With GFN1-xTB (tight binding), we obtain for SbB₇N₈ (No. 38) a volume of 11 Å³/atom.
Calculations on L10 NiCo (No. 123) with CHGNet 0.3.0 (machine-learned potential) (remark: without LO-TO splitting) yield a highest zone-center phonon frequency of 237 cm-1.
Calculations on calcite-type ScBO₃ with WC yield a theoretical band gap of 4.2 eV.
With PET-OMat-S (machine-learned potential), we obtain for Zr₂NCl (No. 187) (ε_biax = +2.4% in the (0001) plane) an energy relative to the unstrained cell of 15.02 meV/atom and a mean in-plane stress, positive in tension of 6.447 GPa.
Calculations on MgCd₄S₃Se₂ (No. 8) (at the lattice parameters of MgPb₄S₃Se₂) with PBE0@PBE yield a theoretical smallest direct gap of 2.382 eV.
Calculations on KSbSe₂ (No. 13) with GGA-PBE yield a mean electron effective mass of 0.39 m_e.
With PBE+D3, we obtain for Cu3PSe4 (Pmn21) (+1% biaxial strain in the (100) plane) a theoretical band gap of 0.2 eV. In the lab, unstrained Cu3PSe4 (Pmn21) shows a band gap of 1.35 eV (optical band gap).
With LDA, we obtain for Ba₂PbSb₂ (No. 36) a volume of 37 Å³/atom.
Calculations on InAlSeTe (No. 156) with LDA yield a hole mass (harmonic mean over directions) of 0.367 m_e.
Calculations on PtIn2 (Fm-3m) (-1% biaxial strain in the (001) plane) with GGA-PBE yield a theoretical band gap of 0.0 eV.
With GGA-PBE, we obtain for cubic CaTiO₃ ((001)-plane biaxial strain: +2%, cell clamped out of plane) an energy relative to the unstrained cell of 11.45 meV/atom and a mean in-plane stress, positive in tension of 7.696 GPa.
With LAK, we obtain for BaSrHf₂O₆ (No. 65) (remark: doubtful: it includes the strain energy of another functional's geometry) a formation energy of -3.7 eV/atom.
Calculations on SbNbBi₂Br₂ (No. 187) with LDA yield a formation energy of -0.2 eV/atom.
Calculations on MgZn₂O₃ (No. 8) with PET-OMat-S (machine-learned potential) yield a volume of 12 Å³/atom.
Calculations on PbSnCl₆ (No. 51) with optB88-vdW yield a volume of 30 Å³/atom.
Calculations on ZrTaNbSi₆ (No. 3) with r²SCAN yield a density of states within about 0.2 eV of the Fermi level of 0.210 states/eV per atom.